Computed values

Crystal	Space group	Case	Theory	Remark	Formation energy [eV/atom]	expt.
tetragonal Ba₂RhPdGa	P4/nmm	-	hybrid DFT (HSE06)	doubtful: it includes the strain energy of another functional's geometry	-0.7	-
TiMo7N8	P-6m2	-	hybrid DFT (HSE06)	-	-0.5	-
PtSSe	C2/m	-	DFT (LDA)	doubtful: it includes the strain energy of another functional's geometry	-0.5	-
orthorhombic Ti₃MoZn₂	Cmmm	-	N12	-	-0.2	-
L12 TiPt3	Pm-3m	-	DFT (LDA)	doubtful: it includes the strain energy of another functional's geometry	-0.9	-
tetragonal CaCu₄Zn₂	I4/mmm	-	SOGGA	doubtful: it includes the strain energy of another functional's geometry	-0.1	-
tetragonal PtF₄	I4₁md	-	SCAN+rVV10	-	-1.5	PtF4 (Fdd2): formation enthalpy = -681.2 kJ/mol, or -1.412 eV per atom (at 298 K, by solution calorimetry)
Li2TeCl6	P-31m	sheet, 1 layer	SevenNet-0+D3(BJ) (machine-learned potential)	-	-1.3	-